{"compound": "Zn3Hg3Se2Te4", "space_group": "No. 156", "method": "PET-MAD-S 1.6 (machine-learned potential)", "shear modulus (Hill average) [GPa]": 17.60, "Young's modulus (Hill average) [GPa]": 46.68, "elastic constant C11 [GPa]": 67.72, "elastic constant C12 [GPa]": 30.32, "elastic constant C13 [GPa]": 30.77, "elastic constant C33 [GPa]": 86.94}
{"compound": "WTi3O8", "space_group": "No. 10", "system": "at a pressure of 2.5 GPa", "method": "LDA (VWN)", "density of states within about 0.4 eV of the Fermi level [states/eV per atom]": 0.390}
{"compound": "TiTa3Mo4", "space_group": "No. 35", "system": "+1% biaxial strain in (010), no Poisson relaxation", "method": "DFT (PBEsol)", "density of states within about 0.2 eV of the Fermi level [states/eV per atom]": 0.932, "energy relative to the unstrained cell [meV/atom]": 4.699, "mean in-plane stress, positive in tension [GPa]": 4.829}
{"compound": "rutile-type CaBr2", "space_group": "P42/mnm", "method": "TPSS", "remark": "doubtful: it includes the strain energy of another functional's geometry", "energy relative to the Pnnm structure [meV/atom]": -3.08}
{"compound": "MoS2 (molybdenum disulfide)", "system": "2D sheet, isotropic in-plane strain of +2.4%", "method": "r2SCAN meta-GGA", "lowest optical phonon at the zone centre (negative if imaginary) [cm⁻¹]": 272.3}
{"compound": "Ta4MoWCo2", "space_group": "No. 123", "method": "CHGNet 0.3.0 (machine-learned potential)", "volume [Å³ per atom]": 15.9}
{"compound": "AlB2-type scandium diboride", "method": "DFT (PBEsol)", "lowest optical phonon at the zone centre (negative if imaginary) [cm⁻¹]": 427.5}
{"compound": "WMoSSe3", "space_group": "No. 8", "system": "biaxially strained by -2.4% in the (100) plane", "method": "PBE+D3(BJ)", "lattice constant a [Å]": 26.12, "lattice constant b [Å]": 3.168, "lattice constant c [Å]": 5.482, "density [g/cm³]": 8.216, "mean distance to the nearest neighbour [Å]": 2.472, "shortest distance from Mo to its first shell of neighbours [Å]": 2.393}
{"compound": "SiGe", "space_group": "P-6m2", "system": "+1.6% biaxial strain in the (0001) plane, other dimensions held", "method": "GW (G0W0 from PBE)", "calculated band gap [eV]": 0.81, "experimental value": "Si0.5Ge0.5 (alloy, amorphous): optical gap 1.45 eV (film, hydrogenated a-Si,Ge:H, about 50 at.% Ge, glow discharge, Tauc plot)"}
{"compound": "Ag2GaAlO4", "space_group": "C2/m", "method": "PET-OMAD-S+D3(BJ) (machine-learned potential)", "volume [Å³ per atom]": 10.6}
{"compound": "KMgNiO6I", "space_group": "No. 149", "system": "+3.6% biaxial strain in (0001), no Poisson relaxation", "method": "PBEsol+U", "magnetic moment [μB per atom]": 0.20}
{"compound": "HgZnSe2", "space_group": "No. 156", "system": "biaxially strained by -1.6% in the (10-10) plane", "method": "DFT-LDA", "energy relative to the unstrained cell [meV/atom]": 3.641, "mean in-plane stress, positive in tension [GPa]": -1.485}
{"compound": "Al4P3Bi", "space_group": "No. 38", "method": "PET-OMAD-S (machine-learned potential)", "volume [Å³ per atom]": 22.8}
{"compound": "PbSnO3", "space_group": "Amm2", "method": "DFT (PBE)", "formation energy [eV per atom]": -1.38}
{"compound": "B1 strontium telluride", "method": "DFT (PBEsol)", "melting point [K]": 2147, "experimental value": "melting point 1490 °C (rock-salt)"}
{"compound": "ScTaO4 (scandium tantalate)", "space_group": "No. 36", "method": "DFT (PBEsol)", "volume [Å³ per atom]": 12.6}
{"compound": "B2 IrAl", "method": "r2SCAN meta-GGA", "melting point [K]": 2597, "experimental value": "melting point 2393 K (phase-diagram study by thermal analysis)"}
{"compound": "C14 TiFe2", "method": "DFT (PBEsol)", "lattice constant a [Å]": 4.657, "lattice constant c [Å]": 7.648, "density [g/cm³]": 7.379, "mean distance to the nearest neighbour [Å]": 2.436, "shortest distance from Ti to its first shell of neighbours [Å]": 2.725, "longest distance from Ti to its first shell of neighbours [Å]": 2.867, "experimental value": "a = 4.786, c = 7.81 Å (MgZn2 type, 69.5 at% Fe)"}
{"compound": "Na2MnZnSb2", "space_group": "No. 115", "system": "biaxially strained by +2% in the (001) plane", "method": "DFT (PBE)", "lattice constant a [Å]": 4.506, "lattice constant c [Å]": 7.427, "density [g/cm³]": 4.513, "mean distance to the nearest neighbour [Å]": 2.939, "shortest distance from Sb to its first shell of neighbours [Å]": 2.784, "longest distance from Sb to its first shell of neighbours [Å]": 2.784}
{"compound": "rubidium-intercalated graphite (RbC8)", "system": "at the lattice parameters of KC8", "method": "RPBE", "remark": "doubtful", "density of states within about 0.4 eV of the Fermi level [states/eV per atom]": 0.181}
{"compound": "GdY", "space_group": "R-3m", "system": "on the lattice of LaY", "method": "DFT (PBE)", "mean distance to the nearest neighbour [Å]": 3.631, "mean distance from the Gd site to its 12 nearest neighbours [Å]": 3.655}
{"compound": "TiTa", "space_group": "No. 187", "method": "rev-vdW-DF2", "calculated band gap [eV]": 0.00}
{"compound": "CrSi2 (chromium disilicide)", "space_group": "No. 181", "system": "uniaxial [0001] strain of +2.4%", "method": "r2SCAN meta-GGA", "lowest optical phonon at the zone centre (negative if imaginary) [cm⁻¹]": 209.1}
{"compound": "Al5P4As", "space_group": "No. 82", "method": "PET-OMat-S (machine-learned potential)", "remark": "without LO-TO splitting", "highest zone-center phonon [cm⁻¹]": 423}